Computed values

According to DFT-HSE06, vacancy-ordered double perovskite K2PdCl6 (Fm-3m, No. 225) has a calculated minimum vertical gap between the valence and conduction bands of 2.27 eV.
At the DFT-r2SCAN level, Eu4Be3Si3F2 (R3m, No. 160) shows a compression modulus of 68 GPa.
According to DFT-r2SCAN, EuAl2H8 (P-1, No. 2) has a mass per unit volume of 3.36 g/cm³, an energy above the lowest-energy combination of other phases of 24 meV/atom and a cohesive energy (E_coh) of 2.81 eV atom⁻¹.
According to DFT-r2SCAN, PdIn (P213, No. 198) has a mass per unit volume of 10.28 g/cm³, an energy above the lowest-energy combination of other phases of 0 meV/atom, a cohesive energy (E_coh) of 3.82 eV atom⁻¹ and a density of states at the Fermi level of 0.32 per eV per atom.
At the DFT-PBE level, BeAlThN3 (Cmcm, No. 63) shows a mass per unit volume of 8.09 g/cm³, an energy above the lowest-energy combination of other phases of 156 meV/atom and a cohesive energy (E_coh) of 6.09 eV atom⁻¹.
At the DFT-PBE level, KRuO4 (I41/a) shows a mass per unit volume of 3.12 g/cm³, an energy above the lowest-energy combination of other phases of -81 meV/atom, a cohesive energy (E_coh) of 4.52 eV atom⁻¹ and a density of states at the Fermi level of 0.87 per eV per atom. In experiments on it, the density is 3.32 g/cm³.
According to r2SCAN+DMFT on the frontier bands at 600 K, double perovskite Sr2CuTeO6 (bands: r2scan, kelvin: 600) has an instantaneous on-site magnetic moment along a single axis from dynamical mean-field theory applied to the frontier bands of 1 Bohr magnetons.
According to DFT-PBE, DyPdAl (P-62m) has a V/N of 20.0 Å³ per atom.
At the r2SCAN+U level, Sr2FeHfO6 (R-3, No. 148) shows a V/N of 12.6 Å³ per atom.
According to r2SCAN+rVV10, K11Nb11V6O48 (P-3m1, No. 164) has a total magnetic moment per atom of 0.00 μB per atom.
According to DFT-r2SCAN, MoSiO4 (C2/m, No. 12) has a total magnetic moment per atom of 0.00 μB per atom.
According to LAK, Rb5NaP2 (P-6m2) has a calculated minimum vertical gap between the valence and conduction bands of 0.53 eV.
At the DFT-r2SCAN level, YCo3P2 (P6/mmm, No. 191) shows a site magnetic moment (max.) of 0.69 Bohr magnetons, a magnetization of 0.00 T, an absolute spin polarisation at the Fermi level of 0.0 % and a magnetic energy difference ΔE = E_other − EFM (lowest-energy other order) of -32 meV per magnetic atom.
At the r2SCAN+U level, Na2V3O5 (Cm, No. 8) shows a V/N of 10.4 Å³ per atom.
At the r2SCAN+D4 level, PtP4F12 (I-43m) shows an E_f of -2.48 eV atom⁻¹.
At the HSEsol level, K2PdAs2 (Cmcm, No. 63) shows an E_f of -0.61 eV atom⁻¹.
According to r2SCANh, Mg5CdS6 (P31m, No. 157) has an E_f of -1.54 eV atom⁻¹.
According to DFT-r2SCAN, La2CuBr (R-3m, No. 166) (nonmagnetic calculation) has a shear modulus of elasticity of 16 GPa and a modulus of elasticity of 42 GPa.
According to HSE06 with spin-orbit coupling, β-BaZn2As2 (I4/mmm, No. 139) has a calculated energy band gap of 0.17 eV. Measurements on it find a band gap of 0.23 eV (tetragonal ThCr2Si2-type (beta), ceramic, four-probe dc conductivity).
According to DFT-HSE06, KNbBr6 (F-43m) has a calculated energy band gap of 2.26 eV.
At the DFT-r2SCAN level, the (114) surface of YIr2B2C (I4/mmm) shows a surface energy of 1.99 J m⁻².
At the DFT-r2SCAN level, Co3PtN (Pm-3m) shows a V/N of 10.9 Å³ per atom.
At the r2SCAN+rVV10 level, Ba3SnN (Pm-3m, No. 221) shows an E_f of -0.73 eV atom⁻¹.
According to DFT-r2SCAN, TiFe6Ge6 (P6/mmm, No. 191) has a mass per unit volume of 7.70 g/cm³, an energy above the lowest-energy combination of other phases of 3 meV/atom, a cohesive energy (E_coh) of 4.45 eV atom⁻¹ and a density of states at the Fermi level of 0.16 per eV per atom.
At the DFT-r2SCAN level, LaBiCu2S4 (P21, No. 4) shows a V/N of 20.8 Å³ per atom.
At the DFT-r2SCAN level, Mg3Fe9Cr4O24 (P1, No. 1) shows a V/N of 10.6 Å³ per atom.
At the DFT-HSE06 level, MgMoO4 (Amm2, No. 38) shows a total magnetic moment per atom of 0.00 μB per atom.
At the HSEsol level, CsNbBr3Cl3 (R3m) shows a total magnetic moment per atom of 0.00 μB per atom.
According to DFT-r2SCAN, pyrochlore Lu2Sn2O7 has a high-frequency dielectric constant ε∞ (r2SCAN) of 4.04.
According to DFT-r2SCAN, ilmenite-type CaPbO3 (R-3, No. 148) has an energy cost of O2 loss of 1.12 eV per molecule and a first-stage gravimetric O2 release capacity of 1.8 %.
At the r2SCAN+rVV10 level, Sr(OH)2 (Pnma, No. 62) shows a V/N of 11.4 Å³ per atom.
At the DFT-r2SCAN level, MgRhH (P4/mmm, No. 123) shows a total magnetic moment per atom of 0.00 μB per atom.